{"formula": "orthorhombic Al3InP4", "sg": "Amm2, orthorhombic", "xc": "PET-OMat-S (machine-learned potential)", "lattice thermal conductivity (κ_xx + κ_yy + κ_zz)/3 at 300 K [W m⁻¹ K⁻¹]": 30.99, "orientation-averaged phonon thermal conductivity at 300 K for isotopically pure material [W m⁻¹ K⁻¹]": 31.05}
{"formula": "orthorhombic Au4CaBaSi4", "sg": "Cmmm, orthorhombic", "xc": "DFT (PBEsol)", "atomic volume [A^3/atom]": 20}
{"formula": "tetragonal Al2GaIn2P5", "sg": "I-4m2, tetragonal", "xc": "DFT (PBEsol)", "atomic volume [A^3/atom]": 22}
{"formula": "monoclinic Pd8V3Nb", "sg": "C2/m, monoclinic", "xc": "r2SCAN meta-GGA", "lowest optical phonon frequency at Γ (imaginary shown as negative) [1/cm]": 98.85}
{"formula": "hexagonal Cu6Pt5Co", "sg": "P-62m, hexagonal", "xc": "r2SCAN meta-GGA", "DOS within ~0.4 eV of E_F [states/eV per atom]": 0.517, "spin polarization near the Fermi level [%]": -24.05, "highest spin magnetic moment among all atomic sites [Bohr magnetons]": 2.168}
{"formula": "orthorhombic TaTi2Si3", "sg": "Pmmm, orthorhombic", "xc": "HSE12s", "atomic volume [A^3/atom]": 15}
{"formula": "WC-type niobium nitride", "lab value": "NbN (Fm-3m): plasma energy 10.6 eV (film, ellipsometry)", "xc": "DFT (PBEsol)", "remark": "doubtful", "c-axis unscreened plasma energy [eV]": 1.471}
{"formula": "tetragonal Ca2SrBaP2O", "sg": "I4mm, tetragonal", "xc": "HSE06 hybrid DFT", "remark": "without LO-TO splitting", "highest Γ-point phonon frequency [1/cm]": 380}
{"formula": "RbNa2BN2", "sg": "I4/mmm", "xc": "r2SCAN meta-GGA", "calculated smallest direct gap [eV]": 3.066}
{"formula": "trigonal Ge3SSeTe4", "sg": "P3m1, trigonal", "xc": "DFT-LDA", "remark": "doubtful: it includes the strain energy of another functional's geometry", "formation energy per atom [eV atom⁻¹]": 0.1}
{"formula": "monoclinic SnZnCa", "sg": "C2/m, monoclinic", "xc": "N12", "formation energy per atom [eV atom⁻¹]": -0.4}
{"formula": "monoclinic lead metaniobate", "sg": "C2/m, monoclinic", "case": "(001)-plane biaxial strain: +3%", "xc": "r2SCAN meta-GGA", "remark": "without LO-TO splitting", "highest Γ-point phonon frequency [1/cm]": 833}
{"formula": "CaZr2Ni2", "sg": "I4/mmm", "xc": "r2SCAN meta-GGA", "lowest optical phonon frequency at Γ (imaginary shown as negative) [1/cm]": 115.0}
{"formula": "rhombohedral Al5N2As3", "sg": "R3m, rhombohedral", "xc": "DFT (PBEsol)", "atomic volume [A^3/atom]": 17}
{"formula": "Y3Fe2Zn", "sg": "P4/mmm", "xc": "PET-OMat-S (machine-learned potential)", "remark": "without LO-TO splitting", "highest Γ-point phonon frequency [1/cm]": 176}
{"formula": "trigonal InLiCs2Cl6", "sg": "P-3m1, trigonal", "case": "+0.75% [1-100] uniaxial strain", "lab value": "unstrained InLiCs2Cl6 (R-3m): highest zone-centre phonon 321 cm⁻¹ (powder, Raman)", "xc": "r2SCAN meta-GGA", "remark": "without LO-TO splitting", "highest Γ-point phonon frequency [1/cm]": 342}